monoclinic Pt3TeSSe4 [#8], P = 3 GPa
functional: r2SCAN+D3(BJ)
density of states N(E) averaged over approximately E_F ± 0.2 eV: 0.178 states/eV per atom

orthorhombic CaS3 (calcium trisulfide) [#25]
functional: SevenNet-0 (machine-learned potential)
ΔE_f: -0.81 eV atom⁻¹

rhombohedral Sc2BiAlO6 [#146], -2% [0001] uniaxial strain
functional: PBEsol
energy relative to the unstrained structure: 2.502 meV per atom
uniaxial stress (+ tensile, − compressive): -3.270 GPa

rhombohedral TaAl5 [#167], +2.25% strain along the [0001] axis, no transverse cell relaxation
functional: PBEsol
average nearest-neighbor distance: 2.769 angstrom
minimum first-shell distance around Ta: 2.790 angstrom
distance from Ta to its farthest first-shell neighbor: 2.893 angstrom

tetragonal NaGdO2 [#141], (001)-plane biaxial strain: +1%
functional: PBE
remark: without LO-TO splitting
ω_max(Γ): 396 cm-1

monoclinic Bi2FeAlO6 [#12]
functional: AM05
remark: doubtful
magnetic moment per atom: 0.25 μ_B/atom

tetragonal BaAl4 [#139], (001)-plane biaxial strain: +4.5%
functional: PET-MAD-S 1.6 (machine-learned potential)
mean atomic volume: 25.0 A^3/atom

gamma-silicon nitride, (110)-plane biaxial strain: +0.8%
functional: PBEsol
energy relative to the unstrained structure: 2.391 meV per atom
mean in-plane stress σ_∥ (positive = tensile): 6.020 GPa

monoclinic TaVSe5 [#6]
functional: LDA+U
density of states N(E) averaged over approximately E_F ± 0.2 eV: 0.551 states/eV per atom

orthorhombic TaTiN2 [#44]
functional: PBE
ΔE_f: -1.29 eV atom⁻¹

orthorhombic SnPbSeTe [#31], P = 1.5 GPa
functional: rev-vdW-DF2
distance from Sn to its farthest first-shell neighbor: 2.860 angstrom
volumetric change: -4.696 %

trigonal NbWSe2Te2 [#156]
functional: optB88-vdW
elastic stiffness coefficient c33: 45.20 GPa
elastic stiffness coefficient c44: 6.91 GPa
isotropic Poisson ratio (VRH): 0.279

monoclinic Mg5Zn2O7 [#12]
functional: HSEsol
calculated VBM–CBM gap: 4.75 eV

cubic HfO2 (hafnium oxide) [#205]
functional: PBEsol
polycrystalline longitudinal sound velocity: 6.228 km/s
aggregate shear-wave velocity V_S: 3.224 km/s
elastic Debye temperature θ_D: 479.9 K
measured: HfO2 (P21/c): Debye temperature = 484 K (polycrystal, from elastic constants, from sonic-resonance elastic moduli)

orthorhombic WMo3S8 [#25], (010)-plane biaxial strain: +2.4%
functional: PBE+D3(BJ)
orientationally averaged effective hole mass (harmonic average): 0.610 m_e
energy relative to the unstrained structure: 16.29 meV per atom
mean in-plane stress σ_∥ (positive = tensile): 6.290 GPa

tetragonal Na2MnCoAs2 [#115], (110)-plane biaxial strain: -1.6%
functional: PBEsol
remark: doubtful
mean atomic volume: 17.1 A^3/atom

orthorhombic La2Sc2InGa2N7 [#44]
functional: HSE06
calculated VBM–CBM gap: 1.54 eV

trigonal In3GaAl2N6 [#156]
functional: optB88-vdW
orientationally averaged effective hole mass (harmonic average): 0.316 m_e

MgSnO2 [P21/m], +2.4% shear strain between [001] and [010]
functional: r2SCAN+D3(BJ)
energy relative to the unstrained structure: 1.779 meV per atom
τ: 1.524 GPa

orthorhombic Nd3FeO6 [#36]
functional: PBE+U
mean atomic volume: 15.3 A^3/atom

rhombohedral TiWN2 [#166], P = 3 GPa
functional: PBE
density of states N(E) averaged over approximately E_F ± 0.2 eV: 0.536 states/eV per atom

NaCl-type mercury sulfide, P = 8 GPa
functional: PBEsol+D3(BJ)+SOC
density of states N(E) averaged over approximately E_F ± 0.2 eV: 0.405 states/eV per atom
average Fermi velocity: 6.741 10⁵ m/s

monoclinic Zr3SnO8 [#12]
functional: rigid-ion Morse (force field)
mean atomic volume: 12.6 A^3/atom

ZnInAlO4 [Imma]
functional: PBEsol
calculated lowest direct bandgap: 2.133 eV